C2H5N5 (P31): theory against experiment

Volume. Experiment gives 8.86 Å³/atom (294 K, diffraction). Calculations give 8.46 Å³/atom with r2SCAN+rVV10.